Measurements on ZnSiAs2 (I-42d) find a band gap of 1.7 eV. r2SCAN predicts that chalcopyrite zinc silicon arsenide has a calculated bandgap energy of 1.4 eV.
HSE06 gives NbMo2Ge2Si4 (space group Fmm2) a calculated bandgap energy of 0.0 eV.